First-principles data

Compound; Space group; Case; measured; Functional; Remark; Result
Ba₃Cr₄(AsP₃O₁₂)(PO₄)₅; P1, #1; -; -; r2SCAN+U; -; mean atomic volume 13.2 Å³/atom
ZrPt₂Cu; P4/mmm, #123; -; -; r2SCAN; -; mean atomic volume 15.7 Å³/atom
La₁₆Bi₁₅ScO₄₈; R3, #146; -; -; B3LYP; -; calculated bandgap 4.79 eV
Hg₂SeS (112); P4̄m2, #115; -; -; r2SCAN+rVV10; -; surface formation energy 0.32 J m-2
Y₂ScN₃ (101̄2); P3̄m1, #164; atoms: as cut; -; HSE06, as a correction to r2SCAN; -; "HSE06-calculated ionization energy (IE) 3.95 eV; electron affinity χ calculated with HSE06 2.97 eV"
hexagonal FeGe (0001); P6/mmm, #191; -; -; RPBE; -; E_ads(C) from RPBE 2.71 eV
4H-Ge; P6₃/mmc, #194; -; -; HSE06; -; "calculated direct gap E_g^dir 0.55 eV; calculated band gap including spin-orbit coupling 0.45 eV"
TiMn₃; Cm, #8; -; -; r2SCAN; -; calculated bandgap 0.00 eV
CaV₄O₈; Cm, #8; -; -; r2SCAN+U; -; "calculated density 4.25 g cm⁻³; energy relative to the most stable decomposition products 99 meV atom⁻¹"
LaCuS₂; P2₁/c, #14; -; volume = 20.86 Å³/atom (diffraction); r2SCAN; -; mean atomic volume 20.7 Å³/atom
Zr6Nb2O17; C2; -; -; r2SCAN; -; mean atomic volume 10.8 Å³/atom
WCd₁₁As₂₄ (021); C222, #21; -; -; r2SCAN+rVV10; perhaps lowered by a distortion; surface formation energy 0.66 J m-2
Ag₂CdSiSeS₃; P1, #1; -; -; r2SCAN; -; "shear modulus 15 GPa; Young's modulus 41 GPa"
Zn₄InGaO₇ (112̄2); P6₃/mmc, #194; -; -; r2SCAN; -; surface formation energy 1.27 J m-2
Y₈MnSc₇O₂₄; P1̄, #2; -; -; r2SCAN0; the magnetic order is undecided; "largest local moment 3.36 Bohr magnetons; saturation magnetisation μ_0M_s 0.10 T; energy of the lowest non-ferromagnetic order relative to the ferromagnetic state 0.0 meV per magnetic atom"
LaNi₄Sb₃O₁₂; P1, #1; -; -; r2SCAN; -; "calculated density 6.68 g cm⁻³; energy relative to the most stable decomposition products 95 meV atom⁻¹; cohesive energy 4.82 eV atom⁻¹"